Computed values

Li12Ge2S5 (space group R-3m, no. 166) by r²SCANh => ΔE_f -1.3 eV/atom
Nb5Si3B (space group P63/mcm, no. 193) by r2SCAN => bulk elastic modulus 213 GPa
Pt2Ra (space group P6/mmm, no. 191) by r²SCAN+rVV10 => density 12.84 g/cm^3, energy above the convex hull of competing phases -19 meV per atom, cohesive energy (E_coh) 5.34 eV/atom, electronic DOS g(E_F) 0.13 per eV per atom
Ti7Al2O15 (space group C2/m, no. 12) by r2SCAN => elongation of the Wulff shape 1.25, equilibrium morphology flatness 1.18, percentage of total facet area from the dominant form in the equilibrium morphology 28 %, average surface energy of the equilibrium crystal shape 1.27 J/m², formation energy of a 5 nm nanoparticle -3.147 eV/atom
La23GdCu7MnO48 (space group Cm) by r²SCAN+U => ΔE_f -3.1 eV/atom
MgSiO3 (space group P-1) by PBE0 => cell volume per atom 11 Å³ per atom; vs lab value: MgSiO3 (Pbca): volume = 10.40 Å³/atom (diffraction)
Sn2InZr2Y3 (space group Cmcm, no. 63), (100) facet by r2SCAN (remark: on the Y side of (100), next to Y and Zr) => kinetic barrier to dissociative adsorption of CH4 gas with the r2SCAN meta-GGA 0.33 eV, ΔE‡_diss(CH4*, r²SCAN) 0.57 eV, r²SCAN transition state energy for dissociative chemisorption of CH4 0.33 eV, E_ads(dissociated CH4, adjacent fragments, r2SCAN) -0.88 eV
MgRh2Sn2 (space group P-3m1), (10-11) surface by r2SCAN => E_vac − E_F 4.4 eV
Ti4Si3As5 (space group P-42m, no. 111) by r2SCAN => G 99 GPa, E-modulus 237 GPa
Cu5Y3 (space group Cmcm, no. 63) by LDA => total magnetic moment per atom 0.0 μ_B/atom
SnPd6Mn3 (space group C2/m, no. 12) by r2SCAN => site magnetic moment (max.) 4.16 Bohr magnetons, magnetisation μ_0M 0.00 T, absolute value of the spin polarization at E_F 29 %, energetic preference for ferromagnetism over the lowest-lying alternative ordering -159 meV per magnetic atom
AlHg2AgO4 (space group P2/c, no. 13) by PBEsol => ΔE_f -1.1 eV/atom